DFT results

crystal & symmetry & case & expt. & functional & result \\
\hline
TiSnSe4 & P2/m & (100) biaxial strain, ε = -2% & - & PBE+D3(BJ) & density of states within about 0.2 eV of the Fermi level 0.271 states/eV per atom; energy relative to the unstrained cell 5.739 meV/atom; mean in-plane stress, positive in tension -2.049 GPa \\
Zn2PbSn & Pm & (001) biaxial strain, ε = +2% & - & optB86b-vdW & density of states within about 0.2 eV of the Fermi level 0.404 states/eV per atom; mean Fermi velocity 10.86 10⁵ m/s; energy relative to the unstrained cell 4.034 meV/atom; mean in-plane stress, positive in tension 1.301 GPa \\
TaNb & Cmmm & - & - & AM05 & density of states within about 0.2 eV of the Fermi level 1.339 states/eV per atom; mean Fermi velocity 5.586 10⁵ m/s \\
L10 iron platinum & P4/mmm & (001) plane strained biaxially by +1.6%, remaining dimensions unchanged & FePt (P4/mmm): ordered moment = 2.8 μB (for Fe, by neutron diffraction, on a bulk sample) & WC & density of states within about 0.2 eV of the Fermi level 0.683 states/eV per atom; mean Fermi velocity 4.803 10⁵ m/s; spin polarisation near the Fermi level -41.32 %; largest spin moment on one atom 2.888 μB; energy relative to the unstrained cell 10.32 meV/atom; mean in-plane stress, positive in tension 7.371 GPa \\
elemental tantalum & Im-3m & - & - & r2SCAN+rVV10 & density of states within about 0.2 eV of the Fermi level 1.245 states/eV per atom; mean Fermi velocity 6.218 10⁵ m/s \\
CoNiSi4 & R-3m & (0001) biaxial strain, ε = +3% & - & LAK & density of states within about 0.2 eV of the Fermi level 0.180 states/eV per atom \\
Ti2Ru4PtAl3 & R3m & - & - & DFT-r2SCAN & density of states within about 0.2 eV of the Fermi level 0.326 states/eV per atom \\
δ-AuSn & - & - & - & LDA (VWN)+SOC & density of states within about 0.2 eV of the Fermi level 0.318 states/eV per atom; mean Fermi velocity 10.98 10⁵ m/s \\
Pt2NiCu & P-6m2 & - & - & LDA (VWN) & density of states within about 0.2 eV of the Fermi level 1.398 states/eV per atom; mean Fermi velocity 2.654 10⁵ m/s; spin polarisation near the Fermi level -64.84 %; largest spin moment on one atom 0.794 μB \\
WTiSSe3 & P3m1 & (0001) biaxial strain, ε = -1.5% & - & DFT (LDA) & density of states within about 0.2 eV of the Fermi level 0.259 states/eV per atom \\
hafnium(IV) telluride & P-3m1 & - & - & DFT (LDA) & density of states within about 0.2 eV of the Fermi level 0.312 states/eV per atom; mean Fermi velocity 5.599 10⁵ m/s \\
MnFeCo3Ni3 & P-4m2 & at 6 GPa & - & DFT-PBEsol & density of states within about 0.2 eV of the Fermi level 1.168 states/eV per atom; spin polarisation near the Fermi level 6.56 %; largest spin moment on one atom 2.544 μB \\